Calculated properties

tetragonal CaCu2Si2 (I4/mmm, no. 139), at 8 GPa by DFT-LDA => V/N 14.4 Å3/atom [observed: CaCu2Si2 (I4/mmm) at ambient pressure: volume = 16.32 Å³/atom (diffraction)]
trigonal Zr2Mo3C3Sn2 (P3m1, no. 156), at 12 GPa by PET-OMAD-S (machine-learned potential) => V/N 16.3 Å3/atom
tetragonal Pb2SnHgTe4 (P4/mmm, no. 123) by GGA-PBEsol => V/N 31.3 Å3/atom
Sr2ZrNbO6 (P4/mmm) by GGA-PBEsol => V/N 13.5 Å3/atom
orthorhombic MgPd3 (Cmmm, no. 65) by GGA-PBE => V/N 15.6 Å3/atom
tetragonal Ir2RhAl3 (P4/mmm, no. 123) by GGA-PBEsol => V/N 13.3 Å3/atom
hexagonal Mn6IrPd (P-6m2, no. 187) by GGA-PBE (remark: doubtful) => V/N 11.8 Å3/atom
tetragonal K2HgO2 (I4/mmm, no. 139), ε_[110] = +1%, uniaxial by GGA-PBEsol => V/N 21.3 Å3/atom [observed: unstrained K2HgO2 (I4/mmm): volume = 21.42 Å³/atom (diffraction)]